Within optB88-vdW, B-Nb2O5 (space group C2/c) is found to have a volume of 12.3 Å³ per atom. Experimentally, it has a volume of 11.91 Å³/atom (diffraction).
Within PBE, LiScCoH$_5$ (lithium scandium cobalt hydride) (space group P4/nmm, no. 129) (-3% biaxial strain in the (001) plane) is found to have an energy relative to the unstrained cell of 7.597 meV/atom and a mean in-plane stress, positive in tension of -4.778 GPa.
Within revTPSS, calcite-type FeCO$_3$ is found to have a magnetic moment of 0.80 μB per atom.
Within MACE-MPA-0 (machine-learned potential), HfNb$_2$TiC$_4$ (hafnium niobium titanium carbide) (space group C2/m, no. 12) is found to have a shear modulus (Hill average) of 189.9 GPa and a Young's modulus (Hill average) of 467.9 GPa.